Within vdW-DF2, V4CoNi3Si4 (space group Pmm2) is found to have a density of states within about 0.4 eV of the Fermi level of 0.677 states/eV per atom.
Within rVV10, α-tetrathiafulvalene (C₆H₄S₄) (+1.5% biaxial strain in the (001) plane, other dimensions held) is found to have a calculated band gap of 1.29 eV.
Within mBJ, Cd7 S1 Te6 (space group I-4m2, #119) (on the lattice of Hg7STe6) is found to have a calculated band gap of 1.65 eV.
wurtzite ZnPo was studied in DFT-PBEsol, where its lowest optical phonon at the zone centre (negative if imaginary) equals 26.81 cm⁻¹.
Within B3PW91, the magnesium vanadium oxide MgV₂O₅ (space group Cmcm, #63) is found to have a net moment of 0.25 μB/atom.
intermetallic IrSn₂ (space group Fm-3m, #225) (+1.6% biaxial strain in the (001) plane, other dimensions held) was studied in DFT-PBEsol, where its density of states within about 0.2 eV of the Fermi level equals 0.460 states/eV per atom, its mean Fermi velocity equals 7.274 10⁵ m/s, its energy relative to the unstrained cell equals 8.355 meV/atom and its mean in-plane stress, positive in tension equals 4.239 GPa.
Within r2SCAN+rVV10, the potassium titanium nitride K₂TiN₂ (space group P-3m1, #164) (+2.4% biaxial strain in the (0001) plane) is found to have a volume of 18.9 Å³/atom.
Within DFT-PBEsol, intermetallic Au₈Zn₂Sn (space group C2/m, #12) is found to have an energy of formation of -0.12 eV/atom.
the scandium manganese silver carbide Sc₂MnAgC (space group P4/mmm, #123) (+0.75% shear strain between [001] and [110]) was studied in PBEsol+DMFT, where its largest lasting moment of a d shell in the paramagnet equals 2.528 μB and its largest instantaneous moment of a d shell equals 2.959 μB.
Within Stillinger-Weber (force field), ordered Cd₀.₆Zn₀.₄Se₀.₈Te₀.₂ (space group R3m, #160) (remark: without LO-TO splitting) is found to have a top optical phonon of 312 cm-1.
BaFeRhO6 (space group P312) was studied in DFT (LDA), where its net moment equals 0.13 μB/atom.
Within DFT-r2SCAN, NiRhAl4 (space group Cmmm) is found to have a density of 5.514 g/cm³, a mean distance to the nearest neighbour of 2.571 Å, a lattice constant a of 4.439 Å, a lattice constant b of 8.219 Å, a lattice constant c of 4.449 Å and a mean distance from the Ni site to its 14 nearest neighbours of 2.771 Å.
Within DFT-HSE06, SrScNi2Ga2 (space group P-3m1) is found to have a calculated band gap of 0.00 eV.
Within PET-MAD-S 1.6 (machine-learned potential), As2 Bi3 La6 Sb1 (space group C2/m, #12) is found to have a volume of 33.8 Å³/atom.
When NbI5 (phase not stated) at ambient pressure is measured, the band gap is 1.0 eV. the niobium iodide NbI₅ (space group P-1, #2) (at 8 GPa) was studied in GLLB-SC, where its calculated band gap equals 0.43 eV.
C₁₁H₁₅CuCl₂N₂O₂ (space group P1, #1) (at 4 GPa) was studied in HSE06+D3(BJ) (remark: doubtful), where its hole mass (harmonic mean over directions) equals 3.349 m_e.
Within DFT-PBEsol, intermetallic V₃FeCo₄ (space group I4/mmm, #139) (at 7.5 GPa) is found to have a lattice constant a of 3.499 Å, a lattice constant c of 13.84 Å, a density of 8.712 g/cm³, a mean distance to the nearest neighbour of 2.436 Å, a shortest distance from Co to its first shell of neighbours of 2.427 Å and a longest distance from Co to its first shell of neighbours of 2.525 Å.
the calcium gold arsenide CaAuAs (space group P-6m2, #187) (+2.4% uniaxial strain along [1-100], other dimensions held) was studied in DFT-r2SCAN, where its mean distance to the nearest neighbour equals 2.784 Å, its shortest distance from Au to its first shell of neighbours equals 2.545 Å and its longest distance from Au to its first shell of neighbours equals 2.551 Å.
In the lab, LaScO3 (Pnma) shows a band gap of 6.0 eV (onset of optical conductivity). the lanthanum scandium oxide LaScO₃ (space group P2/c, #13) was studied in DFT-r2SCAN, where its calculated smallest direct gap equals 4.019 eV.
MgGa2SSe3 (space group P1) (-1% uniaxial strain along [001]) was studied in DFT-r2SCAN, where its volume equals 24.6 Å³/atom.
intermetallic AgIn₈ (space group I4/mmm, #139) (at 4 GPa) was studied in BLYP, where its density of states within about 0.2 eV of the Fermi level equals 0.422 states/eV per atom.
In experiments on LuAg4 (I4/m), the volume is 18.50 Å³/atom (diffraction). intermetallic LuAg₄ (space group I4/m, #87) was studied in DFT-PBEsol, where its volume equals 18.0 Å³/atom.
Within rigid-ion Morse (force field), the barium zinc oxide Ba₂ZnO₃ (space group Immm, #71) (+2% uniaxial strain along [100]) (remark: doubtful: it relaxed to a cell whose proportions differ from the given one's by over 8%) is found to have an energy relative to the unstrained cell of 1.751 meV/atom and a uniaxial stress, positive in tension of 1.602 GPa.
Within DFT-PBEsol, Ba2Pt4GeSb3 (space group P-4m2) (+2.4% biaxial strain in the (110) plane, other dimensions held) is found to have an energy relative to the unstrained cell of 16.04 meV/atom and a mean in-plane stress, positive in tension of 4.475 GPa.